Calculated properties

orthorhombic gadolinium orthoferrite | optB88-vdW | formation energy per atom -2.66 eV/atom; vs lab value: formation enthalpy -1370 kJ/mol (compiled experimental thermochemistry)
monoclinic copper(II) oxide (space group C2/c, No. 15) | vdW-DF-cx (remark: the same as without the splitting, since it is a metal in vdW-DF-cx) | highest Γ-point phonon frequency including LO-TO splitting 532 cm⁻¹
HfRh (space group Pm-3m) | revPBE+D3 | average volume per atom 16.9 Å³/atom; vs lab value: volume 16.80 Å³/atom (diffraction)
Heusler LiPd2Ge | PBE+D3 | formation energy per atom -0.67 eV/atom
rock-salt VN (space group Fm-3m) | revPBE | V spin moment 0.48 μB
CuSO4 (space group Pnma) | DFT (PBEsol) | Cu spin moment 0.55 μB; vs lab value: ordered moment 0.83 μB (for Cu, 4.2 K)
Heusler Ni2NbAl | r2SCANh | formation energy per atom -0.47 eV/atom
rock-salt VO (space group Fm-3m) | DFT (PBEsol) | formation energy per atom -1.66 eV/atom; vs lab value: formation enthalpy -2.238 eV/atom (face-centred cubic, 298 K)
t-sodium thioantimonate | HSE06+D3 (remark: the highest of several in any direction) | longitudinal optical phonon frequency at the Γ point 422 cm⁻¹
ferroelectric LN (space group R3c, No. 161) | r2SCAN+D3 | low-frequency dielectric constant 34.1; vs lab value: static permittivity 28 (single crystal, along polar axis)
BaV2O6·H2O (space group P212121, No. 19) | optB88-vdW | elastic tensor component C33 35.7 GPa | elastic tensor component C44 16.1 GPa | elastic tensor component C66 26.6 GPa
ZrSnS3 (space group Pnma, No. 62) | r2SCAN+rVV10 | cohesive energy (Ec) 5.04 eV/atom
rock-salt RbI (space group Fm-3m) | RPBE | isotropic shear modulus 4.08 GPa | Young's modulus of a randomly oriented polycrystal 10.3 GPa | isotropic Poisson's ratio 0.261 | elastic tensor component C11 15.1 GPa | elastic tensor component C12 3.2 GPa | elastic tensor component C13 3.2 GPa; vs lab value: shear modulus 5.03 GPa, Young's modulus 13.04 GPa (NaCl structure, polycrystal, 298 K, Voigt-Reuss-Hill average of single-crystal constants, from single-crystal elastic constants), Poisson's ratio 0.309 (298.15 K), C11 25.73 GPa (NaCl type, single crystal, 298 K, adiabatic), C12 3.75 GPa (rock salt, single crystal)
Ruddlesden–Popper Sr3Ti2O7 (space group I4/mmm) | r2SCAN+rVV10 | formation energy per atom -3.47 eV/atom
ScAu2 (space group I4/mmm, No. 139) | optB86b-vdW | a-axis lattice constant 3.533 Å | unit cell dimension c 8.749 Å; vs lab value: a = 3.508, c = 8.725 Å (MoSi2 type)
perovskite potassium magnesium trifluoride (space group Pm-3m, No. 221) | DFT (PBEsol) | highest Γ-point phonon frequency including LO-TO splitting 552 cm⁻¹
Cs2In2(Te4O10)(TeO3)2 (space group P-1, No. 2), at the r²SCAN equilibrium geometry | CAM-B3LYP | calculated band-gap energy 7.38 eV
LiGaO2 (space group Pna21) | HSE06 hybrid DFT | calculated minimum vertical gap between the valence and conduction bands 5.09 eV; vs lab value: band gap 5.2 eV
double perovskite barium magnesium tungstate | HSE06+D3 (remark: the highest of several) | longitudinal optical phonon frequency at the Γ point 738 cm⁻¹
LuFe2O4 (space group R-3m, No. 166) | r2SCAN+D3 (remark: D3 may have made this false) | Fe spin moment 3.54 μB
CsCl-type thallium(I) iodide | HSE06+D3 | calculated band-gap energy 2.03 eV; vs lab value: TlI (Cmcm): band gap 2.8 eV
rhombohedral boron carbide (space group R-3m, No. 166) | BLYP | longitudinal sound speed 13.8 km s⁻¹ | shear wave velocity 8.72 km s⁻¹ | Debye temperature TD 1453 K; vs lab value: longitudinal speed of sound 13780 m/s (rhombohedral, 300 K, nominally B4C), transverse speed of sound 8.7 km/s (ceramic), Debye temperature 1300 K (rhombohedral)
RbPb2Cl5 (space group P21/c) | LAK | formation energy per atom -1.79 eV/atom
palmierite-type barium orthovanadate | r2SCAN meta-GGA | formation energy per atom -3.15 eV/atom